Computed values

DFT (LDA) predicts that Cl1 Co1 F1 in P2_1/m (FM configuration) has a net magnetic moment of 1.00 μB/atom. DFT (LDA) predicts that Hg5 S2 Te4 Zn1 in P3m1 (remark: doubtful: it includes the strain energy of another functional's geometry) has a formation energy of -0.22 eV/atom. DFT-r2SCAN gives phi-AgIn2 (ε = +1.5% along [001], all other strain components zero) (remark: doubtful: the k-mesh, or the interpolation on it, may be too coarse) an energy relative to the unstrained cell of 1.363 meV/atom and a uniaxial stress, positive in tension of 1.316 GPa. DFT-HSE06 predicts that As1 Eu4 La4 Sb3 in Amm2 (remark: doubtful: it includes the strain energy of another functional's geometry) has a formation energy of -0.99 eV/atom. r2SCAN+rVV10+SOC predicts that calcium dichloride in Pnma (remark: doubtful: it relaxed to a cell whose proportions differ from the given one's by over 8%) has a volume of 27.9 Å³/atom. Experimentally, CaCl2 (Pnnm) has a volume of 28.09 Å³/atom (diffraction). DFT-PBEsol gives Cu2HgSnSSe3 in Amm2 a reflectance at 589 nm of 30.70 %, a refractive index at 589 nm of 2.990, an extinction coefficient at 589 nm of 1.156, a refractive index at 193 nm of 1.726 and an extinction coefficient at 193 nm of 1.978. DFT-PBEsol predicts that ordered ScTe0.5S0.5 in P4/mmm has a formation energy of -1.40 eV/atom. DFT-r2SCAN predicts that MnFe5CoGe in P2/m (+3% biaxial strain in the (100) plane) (remark: doubtful: the average over energy may be far from the value at the Fermi level itself, and can even change the other way) has a density of states within about 0.4 eV of the Fermi level of 0.647 states/eV per atom.